Calculated properties

formula, symmetry, system, theory, remark, result, experiment
fergusonite lutetium niobate, C2/c, (001) in-plane biaxial strain of +1.5%, HSE06 hybrid DFT, -, calculated smallest direct gap 5.415 eV; median energy of the optical transitions 9.981 eV, -
trigonal cadmium(II) sulfide, P3m1, -, HISS+SOC, -, calculated smallest direct gap 2.590 eV; hole mass (harmonic mean over directions) 0.465 m_e, CdS (P63mc): band gap = 2.42 eV (bulk); CdS (phase not stated): hole mass = 0.8 m_e (weighted average)
trigonal Mg3Hg3S4Se2, P3m1, -, DFT-LDA, doubtful: the gap is so narrow that the bands may be crossed or inverted, calculated smallest direct gap 0.124 eV, -
monoclinic gallium niobate, C2/m, uniaxial [100] strain of +0.75%, DFT-LDA, -, calculated smallest direct gap 3.839 eV, -
Ba2Ge2AsP3, C2, -1.6% uniaxial strain along [001], HSE06 hybrid DFT, -, "calculated smallest direct gap 1.510 eV; energy relative to the unstrained cell 1.733 meV/atom; uniaxial stress, positive in tension -1.276 GPa", -
orthorhombic SrH2F4, Fddd, using the CaH2F4 cell parameters, HSE06 hybrid DFT, -, calculated smallest direct gap 10.42 eV, -
trigonal strontium metaniobate, P-31m, (0001) in-plane biaxial strain of -0.8%, DD-r2SCANH, -, calculated smallest direct gap 6.343 eV, "unstrained SrNb2O6 (P21/c): band gap = 4.18 eV (powder, UV-vis diffuse reflectance absorption edge)"
monoclinic ordered Sn0.5Ge0.5Si2N4, Pm, uniaxial [100] strain of +1%, HSE06@PBE, -, calculated smallest direct gap 4.318 eV, -
orthorhombic Pb2HgS3, Immm, -, r2SCAN meta-GGA, doubtful: the gap is so narrow that the bands may be crossed or inverted, calculated smallest direct gap 1.240 eV, -
titania-B, -, uniaxial [100] strain of +1%, WC, -, calculated smallest direct gap 2.913 eV, "unstrained TiO2 (anatase, I41/amd): smallest direct gap = 3.5 eV"
triclinic C6H2Ga2Cl2O4, P-1, "+1.6% strain along [100], no Poisson relaxation", r2SCAN+D3(BJ), -, calculated smallest direct gap 1.468 eV, -
monoclinic GeSe3, P21/m, (001) in-plane biaxial strain of -0.8%, HLE17, -, calculated smallest direct gap 0.389 eV, -